Computed values

Crystal; Symmetry; Case; experimental value; Method; Remark; Calculated direct band gap [eV]
mixed-valence perovskite CsAuBr3(100); -; 15.9 Å film; bulk CsAuBr3 (distorted perovskite, I4/mmm): optical gap = 1.6 eV (optical reflectivity); HSE06@PBE; -; 1.727
ScInN2; P4/mmm; (110) surface, 9.1 Å film; -; DFT-HSE06; -; 1.494
ordered InP0.5Sb0.5(11-20); P3m1, No. 156; 8.9 Å film; -; HSE06+D3(BJ); -; 1.650
α-gallium oxide(0001); -; 9.0 Å film; bulk Ga2O3 (corundum, R-3c): smallest direct gap = 5.32 eV; GLLB-SC; -; 5.413
HfGeO4; Cmmm; -; -; HSE06@PBE; -; 3.347
LaYO3 (lanthanum yttrium oxide); P3m1, No. 156; (11-20) facet, 5.7 Å film; -; PBE0@PBE; -; 4.723
InAlP2; Cm; (010) surface, 10.0 Å film; In0.5Al0.5P (zincblende random alloy, F-43m): smallest direct gap = 2.6 eV (film, low-temperature optical absorption); HSE06@PBE; -; 2.543
LuTaO4 (lutetium tantalate); P2/c, No. 13; (001) facet, 10.5 Å film; -; PBE+rVV10L; -; 3.517
ordered Sc0.5Al0.5N(11-20); R-3m, No. 166; 9.1 Å film; -; DFT-PBEsol; -; 1.272
YAlO3 (yttrium orthoaluminate); R-3c, No. 167; (11-20) facet, 5.3 Å film; -; HSE06@PBE; -; 5.668
CuPt-ordered InP0.5As0.5(11-20); -; 8.5 Å film; -; HSE06@PBE; -; 1.653
ordered Sn0.5Ge0.5O2(100); P-42_1m, No. 113; 6.9 Å film; -; optB88-vdW; -; 1.716
ordered Ba0.5Ca0.5F2; R-3m, No. 166; -; -; PBE0@PBE; -; 9.607
NaAlSi(100); P4/nmm, No. 129; 12.3 Å film; -; DFT-r2SCAN; -; 0.233
ordered Sc0.8Al0.2N; C2/m, No. 12; -; -; HSEsol; -; 2.346
ilmenite-type LiNbO3; R-3; (0001) surface, 9.5 Å film; bulk LiNbO3 (R3c): smallest direct gap = 4.12 eV (optical absorption); r2SCAN+rVV10; -; 4.497
Ga3P2As; P3m1; -; -; HSE06@PBE; -; 1.754
1T-hafnium diselenide; P-3m1, No. 164; -; smallest direct gap = 2.02 eV (1T, reflectivity); PBE+D3(BJ); -; 1.382
GaAl3As3Sb(010); Cm, No. 8; 10.2 Å film; -; PBE0@PBE; -; 2.198
SnSe2 (tin diselenide); P6_222, No. 180; (10-11) facet, 10.1 Å film; bulk SnSe2 (P-3m1): smallest direct gap = 1.62 eV (optical measurement); r2SCAN+D3(BJ); doubtful: the cells may differ in a second way, such as a distortion that only some of them made, so their differences needn't come from the stated change; 0.746
sinoite (disilicon dinitride oxide); -; (110) facet, 18.9 Å film; -; DFT-r2SCAN; -; 4.511
HfGeTe4(110); Cmc2_1, No. 36; 7.7 Å film; -; HSE06@PBE; -; 1.000
AgTlSe(010); Pnma, No. 62; 9.4 Å film; -; HSE06@PBE; -; 1.885
Al2SeS; P-3m1; sheet, 1 layer; -; HSE06@PBE; -; 3.499